At the HSE06 level, In2TaTi3(110) surface (P4/mmm, tetragonal) (7.0 Å slab) shows a theoretical bandgap of 0.00 eV.
According to HISS, Cu5Rh(100) surface (Cmmm, orthorhombic) (5.5 Å slab) has a theoretical bandgap of 0.00 eV.
At the AM05 level, La2Pt3SnSi4 (C222) shows a near-Fermi-level density of states (DOS, window half-width ≈ 0.4 eV) of 0.299 states/eV per atom.
At the HSE06 level, niobium substituting for molybdenum (Nb_Mo) in MoTaAs2 (P-3m1, trigonal) (1 of 9 replaced) shows a substitutional energy of -1.17 eV.
At the HISS+SOC level, Sc4C2SSe(11-20) surface (P-6m2, hexagonal) (5.2 Å slab) (remark: doubtful: this k-mesh is coarse for a metal) shows an ionisation energy of 4.53 eV.
At the PET-OMat-S (machine-learned potential) level, InY2N(001) surface (Cmcm, orthorhombic) (9.6 Å slab) shows a surface energy σ of 0.84 J/m2.
At the PBEsol level, Sn substituting for Sb (site 1 of 3) in Ca2TiPd3Sb4 (C222) (1 in 12) shows a near-Fermi-level density of states (DOS, window half-width ≈ 0.4 eV) of 0.478 states/eV per atom, an electron spin polarization in an energy window around E_F of 4.81 % and a maximum atom-resolved spin moment of 0.158 μB.
At the r2SCAN+SOC level, In3La5(101) surface (I4/mcm, tetragonal) (11.0 Å slab) shows a work function Φ of 3.13 eV.
At the HSE06+D3(BJ) level, an atomically thin sheet of Sn2V2S5Se3 (Cm, monoclinic) (1-layer slab) (remark: doubtful: the cells may be in different spin or electronic states, so their differences needn't come from the stated change) shows a magnetic moment of 0.17 μB/atom.
At the PBEsol level, Cl substituting for O (site 4 of 4) in SrTiP2O8 (C2/c) (6.25% Cl) shows a total magnetic moment per cell of 1 μB and a maximum atom-resolved spin moment of 0.446 μB.
According to MVS, VSiSb(100) surface (P4/nmm, tetragonal) (5.3 Å slab) has a work function Φ of 4.50 eV.
According to PBEsol, TaPt2 (Immm) has a near-Fermi-level density of states (DOS, window half-width ≈ 0.2 eV) of 0.503 states/eV per atom, an average Fermi velocity of 6.281 10⁵ m/s, a polycrystalline shear modulus in the Voigt-Reuss-Hill approximation of 122.4 GPa, a Young's modulus (Voigt–Reuss–Hill average) of 321.1 GPa, a Hill-averaged Poisson ratio of 0.312 and a polycrystalline longitudinal elastic wave velocity v_l of 4.693 km s⁻¹.
At the r2SCAN+D3(BJ) level, TaYbBa2O6 (I4/mmm, tetragonal) shows a theoretical widest band gap in the vicinity of the Fermi level of 3.260 eV and a theoretical energy separation between the highest filled and lowest empty states of 0.000 eV.
According to PBEsol+SOC, the (10-10) surface of Ta2VFe3 (P63/mmc) (4.2 Å film) (remark: doubtful) has a surface energy σ of 3.39 J/m2.
At the SevenNet-0 (machine-learned potential) level, Ga2Ir4SrGe4(001) surface (I-42m, tetragonal) (13.4 Å slab) shows a surface energy σ of 0.81 J/m2.
Measurements on VO2 (monoclinic M1, P21/c) find a band gap of 0.6 eV. According to PBEsol+DMFT, VO2 (Cmcm, orthorhombic) has a theoretical bandgap of 0.74 eV.
At the r2SCAN level, a neutral O vacancy (site 3 of 8) in Mg3Zn5O8 (Pm) (32-atom cell) shows a mean outward displacement of first-shell atoms from the defect site of -0.067 Å and a maximum atomic displacement in the host lattice of 0.296 Å.
At the EV93 level, Sr2AsI(11-20) surface (R-3m, rhombohedral) (18.2 Å slab) shows an ionisation energy of 3.21 eV.
According to r2SCAN+SOC, Ni4La2GeP3 (Cmm2, orthorhombic) has a near-Fermi-level density of states (DOS, window half-width ≈ 0.4 eV) of 0.509 states/eV per atom.
According to r2SCAN, a neutral interstitial lithium atom (Li_i) in ZnFrAs (P6_3/mmc, hexagonal) (simulation box of 24 atoms) has a maximum atomic displacement in the host lattice of 0.804 Å.
At the PBEsol level, the (110) surface of Ta3V2C5 (I4/mmm) (8.7 Å film) shows a work function Φ of 3.83 eV.
According to MACE-MPA-0+D3(BJ) (machine-learned potential), HgZn3Cd4Se4Te4 (Cm, monoclinic) has a maximum zone-centre vibrational frequency of the computational cell of 210.8 cm-1 and an excess enthalpy over a mechanical mixture of R3m CdZnSeTe and R3m CdHgSeTe of -1.866 meV atom⁻¹.
According to r2SCAN, a neutral As-on-N antisite in In4NP2As (Pm) (32-atom cell, from the pure elements) has an E_form of -1.78 eV.
At the vdW-DF-C09 level, GaZnCuIr(100) surface (I-4m2, tetragonal) (3.8 Å slab) shows a near-Fermi-level density of states (DOS, window half-width ≈ 0.2 eV) of 0.389 states/eV per atom.